DFT results

Formula	Symmetry	System	Method	Remark	Result	expt.
SrAuBi	P6₃/mmc	-	SCAN	-	volume 29.4 Å³ per atom	volume 28.80 Å³/atom (diffraction)
orthorhombic potassium niobium oxide	-	at 10 GPa	PET-OMAD-S+D3(BJ) (machine-learned potential)	-	volume 11.9 Å³ per atom	KNbO3 (Amm2) at ambient pressure: volume 12.94 Å³/atom (diffraction)
C₈H₂₀AsLiO₄	C2/c	at 9 GPa	SevenNet-l3i5+D3(BJ) (machine-learned potential)	doubtful: it relaxed to a cell whose proportions differ from the given one's by over 8%	volume 6.1 Å³ per atom	-
boron nitride	P-6m2	+3% uniaxial strain along [1-100]	HLE16	doubtful	hole eff. mass (directional harmonic avg.) 1.849 m0	-
caesium hexafluorobromate	R-3m	-	LDA	-	G_VRH 9.20 GPa; Young's modulus (Voigt–Reuss–Hill average) 24.85 GPa; C11 46.65 GPa; C12 21.23 GPa; C13 19.97 GPa	-
9R-BaRuO3	R-3m	+1% biaxial strain in the (0001) plane	SevenNet-0 (machine-learned potential)	-	volume 14.5 Å³ per atom	unstrained BaRuO3 (R-3m): volume 13.78 Å³/atom (diffraction)
W3MoO12	Pmmm	+1.6% biaxial strain in the (010) plane	PBEsol	-	energy difference ΔE with respect to the unstrained lattice 9.001 meV atom⁻¹; mean biaxial stress (tension positive) 6.644 GPa	-
Ti₂TaFe	I4/mmm	-	PBEsol	-	crystallographic density Dx 9.313 g/cc; average distance from each atom to its closest neighbor 2.632 Å; lattice parameter a 4.232 Å; length of lattice vector c 13.24 Å; average of the 8 shortest interatomic distances from the Fe site 2.582 Å	-
Zn8Sn	I4/mmm	-	PBEsol	-	volume 15.6 Å³ per atom	-
YRhC	P4₂/mmc	-	HSE06	-	bulk modulus B 145 GPa	-
RbNaMgCdBi₂	Pmm2	-	r2SCAN	doubtful: the gap is so narrow that the bands may be crossed or inverted	calculated lowest direct bandgap 0.146 eV	-
NbPt₅Zn₂	I4/mmm	-	LDA	-	DOS near EF (about ±0.2 eV) 0.415 states/eV per atom	-
TiNbCo5Pt	Pmm2	-	PBEsol	-	formation energy per atom -0.37 eV/atom	-
HfZr₂S₃Se₃	R3	-	vdW-DF-cx	-	volume 23.4 Å³ per atom	-
Fe₂GaC	P6₃/mmc	-	MS1	not the ground state	calculated band-gap energy 0.00 eV	-
La2SiBr2	P-3m1	-	HSE12s	-	calculated band-gap energy 0.48 eV	-
Ti₃NP	I4/mcm	-	r2SCAN	-	DOS near EF (about ±0.2 eV) 0.572 states/eV per atom	-
RuCo₃Ag	R3m	-	LDA	-	DOS near EF (about ±0.2 eV) 1.275 states/eV per atom; spin polarisation of the electronic states near the Fermi level -34.16 %; maximum local spin moment 1.660 μ_B	-
CrMoIr2	P2/m	-	OFR2	-	volume 13.7 Å³ per atom	-
SiBi₄Se₇	P-3m1	-	BEEF-vdW	-	volume 30.3 Å³ per atom	-
Mn₃Co₄Sn₂	P-3m1	-	HSE06	-	calculated band-gap energy 0.00 eV	-
Sc₈Au₆InGa	C2/m	-	PBEsol	-	DOS near EF (about ±0.4 eV) 0.839 states/eV per atom	-
potassium oxopentachloromolybdate(V)	I4mm	-3% uniaxial strain along [100]	PBEsol	doubtful	electron effective mass m* 1.47 m0	-
WMo₂IrO₈	P2/m	-	M11-L	-	DOS near EF (about ±0.4 eV) 0.446 states/eV per atom	-
Ni5Al	P4/mmm	-	r2SCAN	doubtful: the cell is unstable against strain in DFT	C11 174.0 GPa; C12 232.7 GPa; C13 178.6 GPa; C33 275.0 GPa; C44 138.1 GPa	-
Ca₃RuO₆	C2/m	on the lattice of Ba3RuO6	GAM	-	spin polarisation of the electronic states near the Fermi level 99.56 %; maximum local spin moment 1.416 μ_B	-
CdCoSe₂	P-4m2	-	rVV10	not the ground state	C44 9.08 GPa; maximum local spin moment 2.310 μ_B; Poisson's ratio (Voigt–Reuss–Hill average) 0.321	-
RbKBrI	P4/mmm	-	PBEsol	-	volume 42.1 Å³ per atom	-
alpha-diindium tritelluride	-	-	r2SCAN+D3(BJ)	-	formation energy per atom -0.37 eV/atom	In2Te3 (β, F-43m): formation enthalpy -199 kJ/mol
MgCo₂AsP	Fmm2	I4mm order	PBEsol+DMFT	-	highest long-lived on-site d-electron moment in the paramagnetic (PM) phase 0.210 μ_B; largest instantaneous d-shell magnetic moment 1.356 μ_B; mass enhancement m*/m 1.371	-
NbPt₆Zn	P4/mmm	-	r2SCAN	-	volume 15.2 Å³ per atom	-
KMgBiCl₆	P312	at 3 GPa	BLYP	-	calculated band-gap energy 3.95 eV	-